DFT results

According to r2SCAN+SOC, Ti at the Zr position (17-fold site) in Zr₅CSb₃ (space group P6₃/mcm) (sublattice concentration 1/20) has a substitution energy of 0.7 eV.

At the r2SCAN meta-GGA level, the Ti₂YS₄I (1 0 1) surface (space group P4/mmm) (8.3 Å thick layer) (remark: doubtful: the cells may differ in a second way, such as a distortion that only some of them made, so their differences needn't come from the stated change) shows a density of states within about 0.2 eV of the Fermi level of 0.573 states/eV per atom.

At the r2SCAN meta-GGA level, the Ti₅Se₄ (1 1 0) surface (space group I4/m) (13.6 Å thick layer) shows a work function of 3.6 eV.

At the PET-MAD-S 1.6 (machine-learned potential) level, dibarium nitride (Ba₂N) (space group R3̄m) shows a volume of 34 Å³ per atom. In experiments on it, the volume is 35.03 Å³/atom (293 K, diffraction).

At the HSE12 level, a sheet of Mg3H4Si2O9 (space group P31m) (1 layer) (remark: doubtful) shows an ionization energy of 5.8 eV.

According to DFT (PBEsol), a neutral vacancy on the Ca sublattice in Ag₄LaMg₂Ca (space group R3̄m) (32 atoms/cell) has a density of states within about 0.4 eV of the Fermi level of 0.567 states/eV per atom.

According to r2SCAN meta-GGA, the (110) surface of Ti5Co4Al (space group P4/mmm) (8.1 Å film) (remark: doubtful) has a magnetic moment of 0.2 μB per atom.

According to HISS, Al₃ZnLa₃Si₂ (space group P6̄2m) has a calculated band gap of 0.0 eV.